{"compound": "La2Y3ScSe9", "space_group": "No. 156", "method": "SevenNet-0+D3(BJ) (machine-learned potential)", "bulk modulus K [GPa]": 53}
{"compound": "FeMn3Ni3", "space_group": "No. 160", "system": "uniaxial strain ∥ [0001]: +1.6%", "method": "DFT-LDA", "near-Fermi-level density of states (DOS, window half-width ≈ 0.2 eV) [states/eV per atom]": 1.538}
{"compound": "PbSnZnSe3", "space_group": "No. 156", "method": "PET-OMat-S (machine-learned potential)", "remark": "doubtful: it relaxed to a cell whose proportions differ from the given one's by over 8%", "E_form [eV atom⁻¹]": -0.45}
{"compound": "Hf4NbWN6", "space_group": "No. 38", "method": "HSE06 hybrid DFT", "cell volume per atom [Å^3/atom]": 11.1}
{"compound": "InAl2GaAs2Sb2", "space_group": "No. 8", "method": "mBJ", "E_onset (α = 10 μm⁻¹) [eV]": 2.351, "spectral reflectance at 589 nm [%]": 33.97, "RI at 589 nm": 3.777, "optical extinction coefficient at a wavelength of 589 nm": 0.249, "RI at 193 nm": 1.092, "optical extinction coefficient at a wavelength of 193 nm": 2.442}
{"compound": "C2H7N3O2", "space_group": "No. 2", "method": "rVV10", "remark": "doubtful", "hole conductivity effective mass (directional harmonic mean) [mₑ]": 3.914}
{"compound": "Ag2ZnSiSSe3", "space_group": "Cm", "method": "evGW0@r2SCAN", "calculated electronic band gap [eV]": 1.92}
{"compound": "Li2SnBr6", "space_group": "No. 162", "method": "r2SCAN+D3(BJ)", "remark": "doubtful", "hole conductivity effective mass (directional harmonic mean) [mₑ]": 1.083}
{"compound": "HfZrC2", "space_group": "No. 156", "method": "WC", "remark": "doubtful: it includes the strain energy of another functional's geometry", "E_form [eV atom⁻¹]": -0.94}
{"compound": "Fe2ZnAl", "space_group": "No. 139", "system": "ferromagnetic", "method": "HSE06 hybrid DFT", "magnetic moment per atom [μB/atom]": 1.31}
{"compound": "Ti4CoCu3", "space_group": "No. 25", "method": "r2SCAN meta-GGA", "magnetic moment per atom [μB/atom]": 0.24}
{"compound": "ZrNbAl6", "space_group": "No. 38", "method": "GGA-PBEsol", "cell volume per atom [Å^3/atom]": 16.2}
{"compound": "CsMg3CdP3", "space_group": "No. 25", "method": "MACE-MPA-0 (machine-learned potential)", "minimum optical phonon frequency ω_min at the Γ point (imaginary modes negative) [cm⁻¹]": 32.78}
{"compound": "ZnSnH6", "space_group": "R-3", "method": "rMS-RPBEl", "remark": "doubtful", "cell volume per atom [Å^3/atom]": 12.2}
{"compound": "YTiF6", "space_group": "Fm-3m", "system": "-1% biaxial strain in the (110) plane", "method": "HSE06 hybrid DFT", "highest spin magnetic moment among all atomic sites [μ_B]": 0.905}
{"compound": "L11 PtCu", "space_group": "No. 166", "system": "+1.6% (10-10) biaxial strain", "method": "r2SCAN+rVV10", "near-Fermi-level density of states (DOS, window half-width ≈ 0.2 eV) [states/eV per atom]": 0.394, "mean magnitude of the group velocity on the Fermi surface [10⁵ m/s]": 8.000}
{"compound": "TiSn2NbTe8", "space_group": "No. 156", "method": "r2SCAN+D3(BJ)", "near-Fermi-level density of states (DOS, window half-width ≈ 0.4 eV) [states/eV per atom]": 0.519, "Hill shear modulus [GPa]": 15.05, "VRH Young's modulus [GPa]": 38.16, "stiffness matrix element C11 [GPa]": 74.69, "stiffness matrix element C12 [GPa]": 23.09, "stiffness matrix element C13 [GPa]": 14.29}
{"compound": "In2CuMnS4", "space_group": "No. 25", "method": "GGA-PBEsol", "near-Fermi-level density of states (DOS, window half-width ≈ 0.4 eV) [states/eV per atom]": 0.413, "DOS spin polarization near E_F [%]": -68.04, "highest spin magnetic moment among all atomic sites [μ_B]": 3.836, "relative energy vs. I-42m ordering [meV atom⁻¹]": 7.989}
{"compound": "FeCoAl", "space_group": "I4mm", "method": "r2SCAN meta-GGA", "remark": "doubtful", "bulk modulus K [GPa]": 150}
{"compound": "ZnHg4Se2Te3", "space_group": "I-4m2", "system": "+1% biaxial strain in the (001) plane", "method": "HSE06 hybrid DFT", "calculated electronic band gap [eV]": 0.17}
{"compound": "PbTiGeO5", "space_group": "No. 15", "system": "P = 16 GPa", "method": "PET-OMAD-S (machine-learned potential)", "cell volume per atom [Å^3/atom]": 11.6}
{"compound": "S2As2O9", "space_group": "P21/c", "system": "at 1 GPa", "method": "HSE06+D3(BJ)", "cell volume per atom [Å^3/atom]": 13.1, "experimental value": "S2As2O9 (P21/c) at ambient pressure: volume = 14.13 Å³/atom (diffraction)"}
{"compound": "Ga4AlP5", "space_group": "I-4m2", "system": "at 3 GPa", "method": "r2SCAN meta-GGA", "remark": "doubtful", "RI at 193 nm": 1.722}
{"compound": "Si2CGe", "space_group": "Cm", "system": "+0.75% biaxial strain in the (001) plane", "method": "r2SCAN meta-GGA", "first-shell Si bond distance (max.) [Å]": 2.327, "out-of-plane strain ε_⊥ for the (001) orientation [%]": -0.383}